First-principles data

thortveitite-type Sc2Ge2O7 by r2SCAN+D3(BJ) → volume 12.4 Å³/atom
SrPtO3 (Imma), -2% biaxial strain in the (100) plane by HISS → volume 11.8 Å³/atom
CdY2Ag (Fm-3m) by PET-OMAD-S (machine-learned potential) → volume 24.0 Å³/atom
tetragonal NaLiSrSiO4 (No. 82), (001) biaxial strain, ε = -3% by r2SCAN → volume 11.7 Å³/atom
Y3Ni2Au (P4/mmm) by HISS → volume 20.6 Å³/atom
tetragonal Sc2NiTl (No. 123) by PBEsol → volume 18.7 Å³/atom
tetragonal ordered Co4Si0.5Ge0.5 (No. 83) by r2SCAN → volume 11.1 Å³/atom
orthorhombic ordered Cs0.25K0.75Cl (No. 65) by rev-vdW-DF2 → volume 33.9 Å³/atom
tetragonal ordered CdSn0.5Si0.5As2 (No. 82) by r2SCAN → volume 26.1 Å³/atom
tetragonal LaNiAs (No. 109) by HSE06 → volume 20.4 Å³/atom
cubic Li2AuGe (No. 216) by r2SCAN+SOC → volume 14.6 Å³/atom; vs experiment: volume 14.68 Å³/atom (diffraction)
KAgPtF6 (P312) by PET-MAD-S 1.6+D3(BJ) (machine-learned potential) → volume 17.4 Å³/atom